1. (112) Ba1 Mg2 Si2 surface (I4/mmm): PBE work function Φ 3.60 eV
2. Ga4P3Sb layer with thickness d = 0.8 µm and doping N = 1·10¹⁶ cm⁻³: PBEsol energy above the parent binary compounds 60.5 meV per atom
3. PbAs2O6 (P-31m): r²SCAN+rVV10 cell volume per atom 12.6 Å³/atom
4. La2PBr2 (P-3m1): vdW-DF3-opt2 calculated band gap 0.00 eV
5. B1 C1 Lu1 Ni1 (P4/nmm): r²SCAN density 9.38 g/cm3, E_compound − E_competing phases -59 meV per atom, cohesive energy (E_coh) 6.34 eV per atom, DOS at the Fermi level 0.16 per eV per atom
6. Si1 Te1 Zr1 (I4/mmm): r²SCAN+rVV10 density 5.96 g/cm3, E_compound − E_competing phases 67 meV per atom, cohesive energy (E_coh) 5.28 eV per atom, DOS at the Fermi level 0.11 per eV per atom [experimental value: Si1 Te1 Zr1 (tetragonal, P4/nmm): density = 6.309 g/cm³ (X-ray density from lattice parameters)]
7. Cl2 Hg1 (P-3m1): HSE06+D3 calculated band gap 3.32 eV [experimental value: Cl2 Hg1 (Pnma): band gap = 4.4 eV]
8. (115) Al3 Ir4 Pt2 Zr1 surface (P4/mmm): r²SCAN work function Φ 5.05 eV
9. GaAs:Be ([Be] = 10^19.85 cm⁻³, growth temperature 850 °C, anion share 0.5): VASP (PBEsol with hybrid band edges) log10 p (cm^-3) 19.84, acceptor ionisation energy 0.0202 eV, dopant chemical potential relative to saturation -0.100 eV
10. Au1 B1 O3 (R-3): r²SCAN+rVV10 E_f -1.23 eV per atom
11. Zn4P6ON12 (I-43m), (211) surface: r²SCAN γ_surf 2.00 J/m²
12. CsCl-type YAg: PBE E_f -0.35 eV per atom [experimental value: formation enthalpy = -53.6 kJ/mol, or -0.278 eV/atom]
13. SrGa2B2O7 (Cmcm): r²SCAN E_f -2.57 eV per atom
14. Hf2 Ni1 (I4/mcm): r²SCAN+rVV10 cell volume per atom 17.5 Å³/atom [experimental value: volume = 17.95 Å³/atom (diffraction)]
15. (0001) Cu2 Ir1 Rh1 surface (R-3m): RPBE ΔE_H (RPBE) -0.07 eV, E_ads of CO (RPBE) -0.54 eV, ΔE(*H) − ΔE(*CO) (GGA-RPBE) 0.47 eV
16. Tl4OF2 (I-42m): vdW-DF-cx E_f -1.18 eV per atom
17. (001) Co1 Ir2 P3 Rh3 surface (Imm2): RPBE ΔE_N (RPBE) 0.19 eV, ΔE_O (RPBE) 0.47 eV, RPBE adsorption energy difference E_ads(N) − E_ads(O) -0.28 eV
18. I2 Li1 N1 Sr2 (P-3m1), point defect Te_{I}: the study of a defect (r²SCAN+rVV10, against HSE06's band edges, with one trapped carrier's self-interaction removed) defect formation energy for a midgap Fermi level, minimized over the allowed atomic chemical potentials 1.07 eV, photon energy at the acceptor emission maximum 2.05 eV, classical carrier capture barrier ΔEb 2.44 eV
19. CsKTl2Cl4 (I4mm): r²SCAN+rVV10 magnetic moment per atom 0.00 μB per atom
20. Al1 Br6 Na3 (C2): HSE06 calculated band gap 4.78 eV
21. Ba2 F6 Zn1 (I4/mmm): a hybrid's calculation of manganese's light (HSE06 ΔSCF on r²SCAN+U's structure, scaled to measurement) Mn²⁺ photoluminescence (PL) energy 1.98 eV
22. Co1 Ga4 Th1 (Cmcm): r²SCAN+rVV10 E_f -0.48 eV per atom
23. phosphorus-doped ZnTe with a dopant concentration of 10^20.15 cm⁻³, annealed at 450 °C after growth at 830 °C, an anion share of 0.2 and a hydrogen partial pressure of 10^−1 bar: VASP (PBEsol) log10 p (cm^-3) 20.15, log10 of the solid solubility limit in atoms/cm³ 20.15, dopant chemical potential relative to saturation -0.00206 eV
24. silicon–germanium with 5% germanium content, grown at 700 °C and doped with gallium to 10^15.4 atoms/cm³: VASP (PBEsol with hybrid band edges) log10 p (cm^-3) 15.40, dopant chemical potential relative to saturation -0.876 eV